crystal & symmetry & system & measured & theory & remark & result \\
\hline
Se & C2/m & - & Se (P21/c): volume = 28.47 Å³/atom (173 K, diffraction) & PBE+D3 & - & volume 23 Å3/atom \\
orthorhombic ordered Sn₀.₅Ge₀.₅O₂ & Cmmm & - & - & DFT-PBE & doubtful & low-frequency dielectric constant 15 \\
cubic FeCo₃ & Pm3̄m & - & - & DFT-PBE & - & compression modulus 201 GPa \\
hexagonal SnGaZr₆ & P6̄m2 & -2% biaxial strain in the (0001) plane & - & DFT-PBE & doubtful: the average over energy may be far from the value at the Fermi level itself, and can even change the other way & density of states within about 0.2 eV of the Fermi energy 0.629 states/eV per atom \\
tetragonal GaCe₂Sb₄As & I4mm & -3.6% biaxial strain in the (001) plane & - & DFT-r2SCAN & - & lattice strain Δd/d0 of the (001) planes 5.285 % \\
rhombohedral Sn₃ZrTe₈ & R3̄m & - & - & DFT-PBEsol & - & volume 31 Å3/atom \\
wurtzite LiF & P63mc & - & LiF (NaCl structure, Fm-3m): band gap = 13.6 eV & GW (G0W0@PBE) & - & computed energy band gap 12.0 eV \\
orthorhombic PbMgF₄ & Pmn2₁ & - & - & DFT (LDA) & doubtful & harmonic mean of the directional hole effective masses 2.696 mₑ \\
tetragonal WHg₂O₄ & I4/mmm & on the lattice of Hg2CrO4 & - & DFT-r2SCAN & - & density of states within about 0.2 eV of the Fermi energy 0.316 states/eV per atom \\
CaPbSn2O6 & P4mm & - & - & DFT-PBEsol & doubtful & harmonic mean of the directional hole effective masses 1.496 mₑ \\
trigonal ordered In₀.₂₅Ga₀.₅Sc₀.₂₅N & P3m1 & -0.5% uniaxial strain along [0001] & - & DFT-PBE & - & computed energy band gap 1.2 eV \\
monoclinic ordered PtS₀.₇₅Se₀.₇₅Te₀.₅ & Pm & +1.5% uniaxial strain along [100] & - & vdW-DF-C09 & - & volume 21 Å3/atom \\
HfZr2VN4 & Pmm2 & - & - & DFT-PBEsol & - & crystallographic density Dx 8.833 g/cm3; mean nearest-neighbor separation 2.183 angstrom; lattice parameter a 3.142 angstrom; b-axis length 4.469 angstrom; c-axis length 6.265 angstrom; average nearest-neighbor distance at the 6-coordinate V site 2.190 angstrom \\
tetragonal Al₂NiTa & I4̄m2 & -3% uniaxial strain along [001] & - & SCAN & - & density of states within about 0.2 eV of the Fermi energy 0.742 states/eV per atom; ⟨vF⟩ 3.302 10⁵ m/s \\
monoclinic ordered Mg₂Cd₀.₅Zn₀.₅As₂ & Pm & -1.5% biaxial strain in the (100) plane & - & GLLB-SC & - & average electron effective mass 0.10 mₑ \\
LiSbBr4 & P2/m & at 1 GPa & - & DFT-HSE06 & - & computed energy band gap 2.2 eV \\